Crystal & Space group & System & Method & Remark & Result & measured \\
\hline
ZrHfS$_2$Se$_2$ & Cm & - & GW (G0W0 from PBE) & - & calculated band-gap energy 1.1 eV & - \\
Al3GaO6 & R-3 & +1% biaxial strain in the (0001) plane & DFT-PBEsol & - & effective mass of electrons 0.37 m₀ & - \\
VNbTa$_2$Ti$_2$C$_6$ & Amm2 & uniaxial [001] strain of -4.5%, laterally clamped & DFT-r2SCAN & - & average nearest-neighbor distance 2.057 angstrom; shortest bond length from Ta to its first coordination sphere 2.084 angstrom; longest Ta bond length in the first coordination shell 2.199 angstrom & - \\
SnZnSc$_2$O$_6$ & P$\bar{6}$m2 & under an applied pressure of 2 GPa & DFT-PBEsol & - & lattice parameter a 3.472 angstrom; c lattice constant 11.34 angstrom; crystallographic density D$_x$ 5.193 g/cm^3; average nearest-neighbor distance 2.002 angstrom; shortest bond length from Sc to its first coordination sphere 2.060 angstrom; longest Sc bond length in the first coordination shell 2.060 angstrom & - \\
CaMg4Y & P-6m2 & - & DFT-PBEsol & - & crystallographic density D$_x$ 2.377 g/cm^3; average nearest-neighbor distance 3.169 angstrom; lattice parameter a 6.095 angstrom; c lattice constant 9.822 angstrom; average nearest-neighbor distance at the 16-coordinate Y site 3.588 angstrom & - \\
rock-salt AgF & - & - & PBE+D3 & - & mean magnitude of the group velocity on the Fermi surface 1.999 10⁵ m/s & - \\
SnGe$_2$ & P$\bar{6}$m2 & under biaxial strain of +2% in the (0001) plane, other dimensions fixed & GFN1-xTB (tight binding) & - & strain energy per atom 9.150 meV atom⁻¹; mean in-plane normal stress in the tension-positive convention 2.642 GPa & - \\
Al$_3$Co & P4/mmm & -1.2% uniaxial strain parallel to [100] & RPBE & - & density of electronic states g(E) within roughly 0.2 eV on either side of the Fermi level 0.451 states/eV per atom; mean magnitude of the group velocity on the Fermi surface 5.760 10⁵ m/s; strain energy per atom 1.003 meV atom⁻¹; σ$_{uniaxial}$ (tensile > 0) -2.183 GPa & - \\
hexagonal MoTe$_2$ & - & +0.5% uniaxial strain parallel to [11$\bar{2}$0] & r2SCAN+rVV10 & - & c lattice constant 14.19 angstrom; crystallographic density D$_x$ 7.518 g/cm^3; average nearest-neighbor distance 2.723 angstrom; shortest bond length from Te to its first coordination sphere 2.723 angstrom; longest Te bond length in the first coordination shell 2.727 angstrom; ⟨ε$_⊥$⟩ -0.114 % & unstrained MoTe2 (P63/mmc): density 7.7 g/cm³; unstrained MoTe2 (P63/mmc): a = 3.52, c = 13.91 Å (single crystal, 100 K, single-crystal X-ray diffraction) \\
Ga$_4$Cr$_4$Ca$_3$ & I$\bar{4}$3m & - & DFT-PBE & - & volume per atom 21 Å³/atom & - \\
NaLiV2Se4 & P2/m & - & MACE-MPA-0 (machine-learned potential) & without LO-TO splitting & highest Γ-point phonon frequency 225 cm^-1 & - \\
MnIn$_3$V$_2$O$_9$ & Ama2 & - & PBE+U & - & E$_f$ -2.1 eV/atom & - \\
SnCuAg$_2$ & Pm & - & DFT (LDA) & - & density of electronic states g(E) within roughly 0.2 eV on either side of the Fermi level 0.291 states/eV per atom & - \\
PbSrTi2O6 & P4/mmm & - & DFT-r2SCAN & - & lattice parameter a 3.926 angstrom; c lattice constant 7.858 angstrom; crystallographic density D$_x$ 6.673 g/cm^3; average nearest-neighbor distance 2.121 angstrom & - \\
TaW3S8 & Imm2 & - & GFN1-xTB (tight binding) & - & minimum optical phonon frequency ω$_{min}$ at the Γ point (imaginary modes negative) 20.89 cm^-1 & - \\
AlInPSb & Pmm2 & +1% (001) biaxial strain & GW (G0W0 from PBE) & - & calculated minimum direct band gap 0.659 eV & - \\
Ga$_2$InAs$_3$ & I$\bar{4}$m2 & - & RPBE & - & volume per atom 27 Å³/atom & - \\
ZnHgMg$_2$S$_4$ & Cm & - & PET-OMat-S (machine-learned potential) & without LO-TO splitting & highest Γ-point phonon frequency 347 cm^-1 & - \\
rock-salt SnAs & - & - & DFT (LDA) & - & bulk modulus K 74 GPa & - \\
W$_3$Ta$_3$N$_4$ & P4mm & - & DFT (LDA) & doubtful: it includes the strain energy of another functional's geometry & E$_f$ -1.0 eV/atom & - \\
Rh$_2$CuSe$_4$ & Fd$\bar{3}$m & -1.6% (001) biaxial strain & DFT-r2SCAN & - & density of electronic states g(E) within roughly 0.4 eV on either side of the Fermi level 0.441 states/eV per atom; strain energy per atom 4.641 meV atom⁻¹; mean in-plane normal stress in the tension-positive convention -2.339 GPa & - \\
InAlO2 & R-3m & - & DFT (LDA) & - & density of electronic states g(E) within roughly 0.2 eV on either side of the Fermi level 0.112 states/eV per atom & - \\
Ti$_2$LiSe$_4$ & Fd$\bar{3}$m & - & MACE-MPA-0 (machine-learned potential) & - & E$_f$ -1.2 eV/atom & - \\
IrPd2NiGe4 & Pm & - & DFT-PBE & - & density of electronic states g(E) within roughly 0.2 eV on either side of the Fermi level 0.315 states/eV per atom & - \\
10H-ZnS & P63mc & +1.6% biaxial strain in the (0001) plane & Stillinger-Weber (force field) & - & volume per atom 20 Å³/atom & unstrained ZnS (10-layer polytype, P63mc): volume 19.76 Å³/atom (diffraction) \\
Zr$_2$LaKO$_6$ & Pmm2 & - & DFT-PBE & - & E$_f$ -3.2 eV/atom & - \\
thortveitite-type In$_2$Ge$_2$O$_7$ & C2/m & -2% uniaxial strain parallel to [010] & TPSS & doubtful & hole eff. mass (directional harmonic avg.) 1.188 m₀ & - \\
MoWS$_2$Se$_2$ & P3m1 & - & rev-vdW-DF2 & - & minimum optical phonon frequency ω$_{min}$ at the Γ point (imaginary modes negative) 20.47 cm^-1 & - \\
MoSeTe & P$\bar{6}$m2 & +1.5% (0001) biaxial strain & DFT (LDA) & - & strain energy per atom 5.950 meV atom⁻¹; mean in-plane normal stress in the tension-positive convention 2.798 GPa & - \\
AlGa$_6$Sb$_3$As$_4$ & R3m & - & DFT-PBEsol & - & E$_f$ -0.2 eV/atom & - \\
PtSnSe$_4$ & P$\bar{3}$m1 & -1% (0001) biaxial strain & rVV10 & - & lattice parameter a 3.844 angstrom; c lattice constant 11.31 angstrom; crystallographic density D$_x$ 7.222 g/cm^3; average nearest-neighbor distance 2.669 angstrom; shortest bond length from Pt to its first coordination sphere 2.575 angstrom; longest Pt bond length in the first coordination shell 2.575 angstrom & - \\
Fe$_4$MnB$_2$P & I4/mcm & - & DFT-PBEsol & - & net magnetic moment μ 1.0 μB/atom & Fe4MnB2P (alloy, tetragonal Cr5B3 type, I4/mcm): saturation moment per atom 0.9387 μB (5 K, SQUID magnetometry) \\